First-principles data

At the rVV10 level, C15 NbCr2 [Fd-3m] shows a bulk modulus B0 of 227 GPa. When it is measured, the bulk modulus is 229.4 GPa (experiment quoted from Chu et al. 1995).